First-principles data

- layered perovskite distrontium ruthenate (I4/mmm, no. 139): rVV10 cell volume per atom 14.1 A^3/atom; vs expt.: volume = 13.64 Å³/atom (diffraction)
- delafossite CuInO2 (R-3m): DFT (PBE) ΔH_f -1.11 eV per atom